* Rb2Mn3GeF12 (R-3m): r2SCAN meta-GGA maximum site-projected spin moment 4.610 μB
* EuCO3 (europium(II) carbonate) (R3m, no. 160): GGA-PBE maximum site-projected spin moment 6.659 μB
* Pb2FeTaO6 (Fm-3m), spins ferromagnetic: optB86b-vdW+U maximum site-projected spin moment 4.287 μB; vs experimental value: Pb2FeTaO6 (alloy, R3m): ordered moment = 3.08 μB (for Fe, 10 K, neutron powder diffraction)
* K3CoGe2O7 (C2/c): PBE+U maximum site-projected spin moment 3.020 μB
* FeMnNaO4 (Imma, no. 74), under uniaxial strain of +1.5% in the [001] direction: LAK maximum site-projected spin moment 4.116 μB
* La2MnO7Ti (Cmc21, no. 36): r2SCAN meta-GGA maximum site-projected spin moment 2.810 μB
* FeLiO4Sn (C2, no. 5), using the LiFeTiO4 cell parameters: PBE+U maximum site-projected spin moment 4.072 μB
* Cr2F4FeInO4, 2D sheet: GGA-PBE (remark: not the ground state) maximum site-projected spin moment 3.741 μB